Formula; Space group; Case; Method; Remark; Workfunction [eV]; measured
CrB-type CaSi; Cmcm, #63; (1 0 0) facet, thickness t = 13.5 Å; r²SCAN; -; 3.6; -
ordered Hf0.5Ti0.5Si; P21/m, #11; (0 1 0) facet, thickness t = 5.5 Å; GGA-PBEsol; -; 4.0; -
LaCoSi; P4/nmm, #129; (1 0 0) facet, thickness t = 10.0 Å; optB86b-vdW; -; 3.1; LaCoSi (P4/nmm): work function = 2.7 eV
CoAgSn2; Pmn21, #31; (1 0 0) facet, thickness t = 7.8 Å; r²SCAN; -; 4.1; -
L12 La3In; -; (1 1 1) facet, thickness t = 14.7 Å; GGA-PBE; -; 3.0; -
1T-TaS2; -; nanosheet, 3 monolayers; optB88-vdW; -; 5.3; TaS2 (P-3m1): work function = 5.2 eV
Zn2NCl; P3m1, #156; nanosheet, 3 monolayers; DFT-LDA; doubtful; 3.8; -
CdI2-type CoO2; -; nanosheet, 2 monolayers; r2SCAN+D3(BJ); -; 8.1; -
Zr2OsCu; P4/mmm; (110) surface, 6.9 Å film; GGA-PBE; -; 4.0; -
HfTa2C3; P-3m1; (10-10) surface, 5.5 Å film; r²SCAN; -; 4.6; -
B20 PtAl; P213; (001) surface, 9.8 Å film; GGA-PBE; -; 4.5; -
PtAu; P-6m2, #187; (11-20) facet, thickness t = 5.6 Å; WC; -; 5.4; -
ordered Si0.5Ge0.5C; P4/mmm, #123; (1 1 0) facet, thickness t = 8.5 Å; GGA-PBE; -; 4.5; -
IrRhPd2; C2/m; (010) surface, 5.4 Å film; DFT-LDA; -; 5.1; -
WMo2; I4/mmm; (110) surface, 6.6 Å film; GGA-PBEsol; -; 4.8; -
Co3Cu2; C2/m, #12; (0 0 1) facet, thickness t = 11.8 Å; GGA-PBEsol; -; 4.5; -
Pb; -; film with its surfaces parallel to the (0001) planes, approximately 12 Å thick, with Li on the outermost Pb sites; GGA-PBE; -; 3.2; -
HfZrC2; R-3m; (11-20) surface, 5.0 Å film; GGA-PBE; -; 3.6; -
Pt; Fm-3m, #225; (0 0 1) facet, thickness t = 5.9 Å; r2SCAN+SOC; -; 5.6; Pt (fcc, Fm-3m): work function = 5.59 eV (He I UPS)
alpha-MoGe2; -; (0 0 1) facet, thickness t = 12.8 Å; PW91; -; 3.7; -
LaCuSb2; P4/nmm, #129; (1 0 0) facet, thickness t = 8.7 Å; r2SCAN+rVV10; -; 3.8; -
ordered Sn0.5Ge0.5Se2; P2/m, #10; nanosheet, 2 monolayers; PBE+D3(BJ); doubtful; 5.7; -
ordered W0.5Mo0.5Si2; -; film with its surfaces parallel to the (100) planes, t_film ≈ 8 Å, surface ∥ parent {001}_tet, Ge replacing the outermost Si; PBE+SOC; -; 4.4; -
nickeline (NiAs); P63/mmc; (11-20) surface, 5.4 Å film; DFT-LDA; -; 5.0; -
corundum-type Rh2O3; -; (0001) facet, thickness t = 4.7 Å; GGA-PBE; -; 5.1; -
SrSnP; -; film with its surfaces parallel to the (100) planes, ca. 9 Å thick, in the ordered crystal's own setting, outermost Sn sites occupied by Cd; PBE+D3(BJ); -; 3.6; -
orthorhombic WP; -; (1 0 0) facet, thickness t = 8.5 Å; GGA-PBE; -; 4.9; -
SiSSe; P3m1; sheet, 5 layers; r2SCAN+D3(BJ); doubtful; 6.3; -
OsSb2; Pnnm; (100) surface, 14.9 Å film; HSE; doubtful; 4.7; -
ordered PtGe0.5Si0.5; P21/m, #11; (0 1 0) facet, thickness t = 7.4 Å; RPBE; -; 4.5; -
TiWSi4; F222; (110) surface, 8.1 Å film; optB88-vdW; -; 4.5; -
ordered Hf0.5Zr0.5H2; C2/m, #12; (0 1 0) facet, thickness t = 3.5 Å; GGA-PBEsol; -; 2.2; -